Calculated properties

C40 NbSi2 (space group P6222) by HSE06+D3 -> volume 13.8 Å^3/atom [experiment: volume = 14.60 Å³/atom (diffraction)]